First-principles data

At the DFT (PBEsol) level, cubic MnO<sub>2</sub> in Fd-3m (non-spin-polarized) shows a lattice parameter a of 7.899 Å, a ρ<sub>calc</sub> of 4.686 g/cm³ and a ⟨d<sub>NN</sub>⟩ of 1.869 Å. Experimentally, MnO2 (pyrolusite, P42/mnm) has a density of 5.026 g/cm³ (given as specific gravity). Experimentally, MnO2 (λ, Fd-3m) has a = 8.03 Å (powder, X-ray diffraction).

According to r2SCAN meta-GGA, C54 TiSi<sub>2</sub> in Fddd has a lattice parameter a of 4.784 Å, a cell parameter along the b axis of 8.237 Å, a length of lattice vector c of 8.518 Å, a ρ<sub>calc</sub> of 4.117 g/cm³, a ⟨d<sub>NN</sub>⟩ of 2.528 Å and a minimum first-shell distance around Ti of 2.546 Å. In the lab, it shows a = 4.8, b = 8.27, c = 8.55 Å (quoted from Rosenkranz and Frommeyer, on the paper's own axes) and a density of 4.04 g/cm³ (C54).